Calculated properties

According to DFT-LDA, Sr2PdZn (space group R3m) has a volume per atom of 30 Å³ per atom.

When AlPt (P213) is measured, the formation enthalpy is -47.95 kcal/mol (298 K). According to MACE-MPA-0 (machine-learned potential), AlPt (space group Pmma) has a formation energy from the elements of -0.9 eV atom⁻¹.

At the r2SCAN meta-GGA level, Rb$_{2}$RuO$_{2}$Cl$_{4}$ (space group I4/mmm) shows a volume per atom of 26 Å³ per atom.

According to GAM, ordered Sr$_{2}$Sb$_{0.5}$As$_{0.5}$ (space group Cmcm) has a formation energy from the elements of -0.5 eV atom⁻¹.

According to DFT-LDA, Rb$_{2}$PdTeSe (space group Imm2) has an effective mass of electrons of 0.49 m0.

According to r2SCAN meta-GGA, MoW$_{2}$Rh$_{5}$ (space group Amm2) has an average DOS within approximately ±0.4 eV of the Fermi level of 0.731 states/eV per atom, an ω$_{max}$(Γ) of the simulation cell of 251.7 1/cm and a mixing enthalpy with respect to Amm2 Mo$_{3}$Rh$_{5}$ and Amm2 W$_{3}$Rh$_{5}$ of -6.873 meV/atom.

At the r2SCAN meta-GGA level, TiV$_{2}$SiC$_{4}$ (space group P3m1) shows a D$_{calc}$ of 4.070 g cm⁻³, a mean nearest-neighbour (NN) spacing of 1.928 angstrom, a unit-cell parameter a of 3.183 angstrom, a c-axis lattice parameter of 10.50 angstrom and a ⟨d⟩ from the V site to its 4 NNs of 1.946 angstrom.

According to v2-sregTM, D022 TaPd$_{3}$ (+3.6% strain applied along the [100] axis) has an average DOS within approximately ±0.2 eV of the Fermi level of 0.378 states/eV per atom and an average band velocity magnitude at E$_{F}$ of 5.140 10⁵ m/s.

According to DFT (PBEsol), RhSn$_{2}$ (space group I4/mcm) (under biaxial strain of +1% in the (110) plane) has an average DOS within approximately ±0.2 eV of the Fermi level of 0.410 states/eV per atom, a ΔE vs. the undeformed cell of 2.534 meV/atom and an average in-plane stress (σ$_{xx}$ + σ$_{yy}$)/2 (tensile > 0) of 2.066 GPa.

According to MACE-MPA-0 (machine-learned potential), Sr$_{2}$Ni$_{2}$Si$_{5}$Ge (space group Amm2) has a Voigt–Reuss–Hill shear modulus of 50.38 GPa, a modulus of elasticity (Hill average) of 128.0 GPa, an ω$_{max}$(Γ) of the simulation cell of 331.5 1/cm, a mixing enthalpy with respect to I4mm SrNiSi$_{3}$ and I4mm SrNiGe$_{3}$ of -1.335 meV/atom, a Voigt-Reuss-Hill Poisson ratio ν$_{VRH}$ of 0.271 and an aggregate compressional wave velocity V$_{P}$ of 5.825 km/s.

At the r2SCAN+D3(BJ) level, Cd2Al2S2Se3 (space group P-3m1) shows a formation energy from the elements of -0.9 eV atom⁻¹.

According to DFT (PBEsol), Zr3TiCo4Si4 (space group I4mm) has a formation energy from the elements of -0.9 eV atom⁻¹.

At the DFT (PBEsol) level, Ga$_{3}$AlSb$_{3}$N (space group Pmm2) shows a formation energy from the elements of -0.1 eV atom⁻¹.

According to SevenNet-0 (machine-learned potential), B19 WIr (under biaxial strain of -1.5% in the (010) plane) has a ΔE vs. the undeformed cell of 8.588 meV/atom and an average in-plane stress (σ$_{xx}$ + σ$_{yy}$)/2 (tensile > 0) of -5.679 GPa.

At the r2SCAN meta-GGA level, TaWSiC3 (space group P3m1) shows an average DOS within approximately ±0.2 eV of the Fermi level of 0.351 states/eV per atom.

At the HSE06 hybrid DFT level, Pb3Ge5 (space group Amm2) (+2.25% biaxial strain in the (010) plane, other dimensions held) shows an average DOS within approximately ±0.2 eV of the Fermi level of 0.150 states/eV per atom, a ΔE vs. the undeformed cell of 9.357 meV/atom and an average in-plane stress (σ$_{xx}$ + σ$_{yy}$)/2 (tensile > 0) of 2.186 GPa.

According to r2SCAN meta-GGA, PbO$_{2}$ (space group Pnma) has an average DOS within approximately ±0.4 eV of the Fermi level of 0.540 states/eV per atom.

At the optPBE-vdW level, TiVBr$_{6}$ (space group P$\bar{3}$1m) shows a maximum local spin moment of 2.214 Bohr magnetons.

According to r2SCAN meta-GGA, CuAgIn$_{2}$S$_{4}$ (space group I$\bar{4}$) has a formation energy from the elements of -0.6 eV atom⁻¹.

According to optB86b-vdW, Sn$_{2}$Pb$_{3}$SeTe$_{4}$ (space group R3m) (remark: doubtful) has an effective mass of electrons of 0.13 m0.

According to SevenNet-l3i5 (machine-learned potential), LaAuZn$_{2}$Ga (space group I$\bar{4}$m2) has a formation energy from the elements of -0.5 eV atom⁻¹.

When unstrained SiS2 (bulk chain structure of edge-sharing tetrahedra, Ibam) is measured, the highest zone-centre phonon is 630 cm⁻¹ (Raman). According to HSE06+D3, CdI2-type SiS$_{2}$ (+3% equibiaxial strain in (0001), other strain components zero) (remark: without LO-TO splitting) has a highest phonon wavenumber at q = 0 (without LO–TO splitting) of 561 1/cm.

According to DFT-LDA, Y$_{4}$In$_{3}$GaSe$_{2}$ (space group Pm) (remark: doubtful: it includes the strain energy of another functional's geometry) has a formation energy from the elements of -1.0 eV atom⁻¹.

According to r2SCAN meta-GGA, BiP$_{3}$ (space group R3) has a D$_{calc}$ of 5.132 g cm⁻³, a mean nearest-neighbour (NN) spacing of 2.346 angstrom, a unit-cell parameter a of 8.661 angstrom, a c-axis lattice parameter of 4.511 angstrom and a ⟨d⟩ from the Bi site to its 3 NNs of 2.744 angstrom.